Compound; Symmetry; Case; Functional; Remark; Result; observed
In2O3; C2/m; +3% strain along the [100] axis, no transverse cell relaxation; PBE0; -; "computed smallest direct gap 2.807 eV; energy relative to the unstrained cell 6.005 meV/atom; uniaxial stress, positive in tension 2.972 GPa"; In2O3 (Ia-3): optical gap 3.75 eV (direct, undoped)
γ′-Ni3Ga; -; -; HISS; -; "density of states within about 0.4 eV of the Fermi level 0.239 states/eV per atom; spin polarisation near the Fermi level -6.57 %; largest spin moment on one atom 0.548 μB"; -
In2GaF5; I4mm; -1% strain applied along the [110] axis; GW (G₀W₀@r²SCAN); -; computed band gap 4.78 eV; -
NiAu3; P4/mmm; -; revTPSS; -; density of states within about 0.2 eV of the Fermi level 0.599 states/eV per atom; -
Bi2O2Se; I4/mmm; +3% biaxial strain in the (110) plane, other dimensions held; WC; -; computed smallest direct gap 1.081 eV; -
WV; Pm-3m; -; DFT (r2SCAN); -; "density 13.52 g/cm³; mean distance to the nearest neighbour 2.656 Å; lattice constant a 3.066 Å; mean distance from the W site to its 8 nearest neighbours 2.656 Å"; -
γ-MoC; P-6m2; -1% biaxial strain in the (0001) plane; PET-OMAD-S (machine-learned potential); without LO-TO splitting; highest zone-center phonon 599 cm-1; -
In5P2As2Sb; I-4m2; -; TASK; -; electron effective mass 0.05 m_e; -
AlHfNbO6; P-31c; -; DFT (r2SCAN); -; static dielectric constant 39.9; -
InGaTe2; P3m1; -; PET-OMat-S+D3(BJ) (machine-learned potential); -; lowest optical phonon at the zone centre (negative if imaginary) 19.85 cm⁻¹; -
AuRh3; P-6m2; -; DFT (r2SCAN); -; volume 14.8 Å³/atom; -
LaAl4AgS8; R3m; -; LC-ωPBE; -; computed band gap 7.46 eV; -
WAlO4; Cmmm; -4.5% uniaxial strain along [001]; hybrid DFT (HSE06); -; "density of states within about 0.2 eV of the Fermi level 0.084 states/eV per atom; energy relative to the unstrained cell 27.89 meV/atom; uniaxial stress, positive in tension -20.82 GPa"; -
Ba3CdO4; Cmmm; -; PBEsol+D3; -; volume 18.6 Å³/atom; -
HfPtSi; F-43m; at 10 GPa; DFT (r2SCAN); -; "lattice constant a 5.961 Å; density 12.59 g/cm³; mean distance to the nearest neighbour 2.581 Å; shortest distance from Hf to its first shell of neighbours 2.581 Å; longest distance from Hf to its first shell of neighbours 2.581 Å; change in volume -4.925 %"; -
TaMo; Fd-3m; -; hybrid DFT (HSE06); -; volume 16.5 Å³/atom; -
Be6S5O; P31m; +1.6% biaxial strain in the (0001) plane, other dimensions held; DD-r²SCANH; -; computed smallest direct gap 5.666 eV; -
BaTiO3; Amm2; +0.75% shear strain between [001] and [010]; DFT (r2SCAN); -; "energy relative to the unstrained cell 0.041 meV/atom; shear stress 0.132 GPa"; -
ZnHg3Se4; I-42m; -; Stillinger-Weber (force field); -; "shear modulus (Hill average) 20.86 GPa; Young's modulus (Hill average) 55.56 GPa; elastic constant C11 76.47 GPa; elastic constant C12 44.18 GPa; elastic constant C13 44.54 GPa; elastic constant C33 76.46 GPa"; -
W; Im-3m; +0.5% strain applied along the [111] axis; EAM (force field); -; volume 15.5 Å³/atom; unstrained W (Im-3m): volume 15.85 Å³/atom (diffraction)
La2AgCd3; P-6m2; on the lattice of La2AgIn3; DFT (PBEsol); doubtful; "Drude plasma energy (along c) 3.571 eV; resistivity times mean free path, ρλ (along c) 13.48 10⁻¹⁶ Ω m²"; -
ScAlN2; P3m1; (11-20) in-plane biaxial strain of +2%; DFT (PBEsol); -; volume 12.5 Å³/atom; -
LiBa2AgP2; P-6m2; -; DFT (LDA); -; formation energy -0.88 eV/atom; -
Zr2AuAs4; P-4m2; -; OFR2; -; density of states within about 0.2 eV of the Fermi level 0.230 states/eV per atom; -
Sr2IrGe; Amm2; -; PET-OMAD-S (machine-learned potential); -; "shear modulus (Hill average) 19.61 GPa; Young's modulus (Hill average) 51.69 GPa; Poisson's ratio (Hill average) 0.318; longitudinal speed of sound in a polycrystal 3.298 km/s; transverse speed of sound in a polycrystal 1.705 km/s; elastic Debye temperature 189.3 K"; -
Co2PtNi; I4/mmm; (100) in-plane biaxial strain of -3%; DFT (r2SCAN); -; volume 11.9 Å³/atom; -
K2MgI4; I4/mmm; -; PET-MAD-S 1.6 (machine-learned potential); -; "shear modulus (Hill average) 6.76 GPa; Young's modulus (Hill average) 17.50 GPa; elastic constant C11 27.44 GPa; elastic constant C12 5.29 GPa; elastic constant C13 9.16 GPa; elastic constant C33 26.44 GPa"; -
InAlSe3; R3c; -; DFT (r2SCAN); -; "elastic constant C13 41.46 GPa; elastic constant C33 118.4 GPa; elastic constant C44 24.25 GPa; Poisson's ratio (Hill average) 0.316; longitudinal speed of sound in a polycrystal 4.542 km/s; transverse speed of sound in a polycrystal 2.354 km/s"; -
La3ZnIn2; P4/mmm; (001) in-plane biaxial strain of +0.75%; hybrid DFT (HSE06); -; lowest optical phonon at the zone centre (negative if imaginary) 60.02 cm⁻¹; -
SrZn2P2; I4/mmm; -; DFT (PBEsol); -; lowest optical phonon at the zone centre (negative if imaginary) 73.82 cm⁻¹; -
NaVI3; P63/mmc; -; hybrid DFT (HSE06); not the ground state; volume 37.9 Å³/atom; -
Mg2Pd3Sb; P-3m1; (0001) in-plane biaxial strain of +1.2%; PET-MAD-S 1.6 (machine-learned potential); -; volume 16.9 Å³/atom; -